Calculated properties

trigonal ScCu2InO4 (scandium copper indium oxide) (space group P-3m1, no. 164)
functional: HSE
calculated min. direct gap: 3.092 eV

tetragonal ordered Hf0.5Zr0.5O2 (space group P-4m2, no. 115)
functional: PW91
calculated min. direct gap: 4.435 eV

trigonal GaScBN3 (space group P3m1, no. 156), at the lattice parameters of GaAlBN3
functional: GGA-PBE
calculated min. direct gap: 3.024 eV

Hf3S4Se2, sheet, +1% uniaxial strain in its plane, at right angles to a shortest lattice vector
functional: GGA-PBE
calculated min. direct gap: 1.091 eV

cubic ordered Si0.5Sn0.5 (space group F-43m, no. 216)
functional: GGA-PBEsol
calculated min. direct gap: 0.631 eV

rhombohedral Li2VTaO6 (lithium vanadium tantalum oxide) (space group R3, no. 146), at the lattice parameters of Li2NbTaO6
functional: DFT-LDA
calculated min. direct gap: 2.831 eV

orthorhombic barium zinc fluoride (space group Cmc21, no. 36), uniaxial strain ε = -0.5% along [100]
functional: r²SCAN
calculated min. direct gap: 5.457 eV

Mo2S3Te (space group P-3m1)
functional: rev-vdW-DF2
calculated min. direct gap: 1.394 eV

trigonal titanium dioxide (space group P3221, no. 154)
functional: DFT-LDA
calculated min. direct gap: 3.454 eV
experimental value: TiO2 (anatase, I41/amd): smallest direct gap 3.5 eV

Ti5Pt5Ge3Si2 (space group R3m), +2.4% biaxial strain in the (0001) plane
functional: RPBE
calculated min. direct gap: 1.210 eV

monoclinic MoSTe (space group Cm, no. 8)
functional: GW (G₀W₀@PBEsol)
calculated min. direct gap: 1.247 eV

orthorhombic ordered In0.5Ga0.5P (space group Pmn21, no. 31), uniaxial strain ε = +2% along [100]
functional: GLLB-SC
calculated min. direct gap: 1.959 eV
experimental value: unstrained In0.5Ga0.5P (alloy, F-43m): band gap 1.9 eV (295 K)

w-boron nitride (space group P63mc, no. 186)
functional: PBE0
calculated min. direct gap: 10.73 eV
experimental value: BN (hexagonal (h-BN), P63/mmc): smallest direct gap 6.45 eV (film, doped, 300 K, photocurrent excitation spectroscopy)

tetragonal ordered Ca0.5Sr0.5TiO3 (space group P4/mmm, no. 123), under 1.5 GPa
functional: r²SCAN
calculated min. direct gap: 2.581 eV

orthorhombic ordered Sn0.5Si0.5O2 (space group Cmmm, no. 65)
functional: GW (G₀W₀@PBEsol)
calculated min. direct gap: 4.167 eV

trigonal SnGe3Si8 (space group P3m1, no. 156)
functional: B3LYP
remark: doubtful: the step to a band edge, which was taken from another method's bands, may not hold here
calculated min. direct gap: 1.345 eV